L10 iron platinum by revPBE => magnetic moment per atom 1.68 μB per atom; vs observed: net moment 1.7 μB/atom